First-principles data

K2PtC2 (P-3m1), -2% biaxial strain in the (0001) plane by PBEsol => strain energy 3.869 meV atom⁻¹, average of the two in-plane principal stresses (tension taken as positive) -1.296 GPa
B₇GaN₄P₄ (Pmm2, No. 25), at 1 GPa by PBE+D3(BJ) => first-shell B bond distance (max.) 1.775 Å, (V − V0)/V0 -2.830 %
Br₆CaCs₂Zn (Fm3̄m, No. 225) by PBE+D3 => CBM effective mass 0.31 mₑ
S₄TiV, nanosheet by PBEsol => net magnetization 0.03 μB per atom
tetrataenite (FeNi), +1% (001) biaxial strain by AM05 (remark: without LO-TO splitting) => highest Γ-point phonon frequency 307 1/cm
AgCuGeTe3 (Cm) by SevenNet-l3i5 (machine-learned potential) => B0 43 GPa
Ni5Cd4Ga (P4/m) by PBEsol => computed band gap 0.00 eV
MnPSe₃ (R3̄, No. 148), applied [112̄0]–[11̄00] shear of +1.5% by rev-vdW-DF2 => maximum atom-resolved spin moment 4.118 μ_B, strain energy 0.449 meV atom⁻¹, σ_shear 0.423 GPa; vs observed: MnPSe3 (R-3): ordered moment = 4.67 μB (for Mn, give or take 0.15, at 15 K, by neutron total scattering, on a powder)
PdTiZn₂ (Fm3̄m, No. 225), under uniaxial strain of +1.6% in the [110] direction by PBEsol => DOS within ~0.2 eV of EF 0.508 states/eV per atom, mean carrier speed at the Fermi energy 3.088 10⁵ m/s, strain energy 1.270 meV atom⁻¹, uniaxial tensile stress (negative in compression) 1.960 GPa
CdPbS₂ (P3m1, No. 156), in the CdHgS₂ lattice by PBE => frequency of the lowest Γ-point optical mode (negative values denote imaginary frequencies) -30.81 1/cm
MnCo7 (P4/mmm), +3% biaxial strain in the (001) plane by PBEsol => atomic volume 10.9 Å³/atom
ClISr (F4̄3m, No. 216) by HSE06@PBE => computed lowest direct band-gap energy E_dir 5.337 eV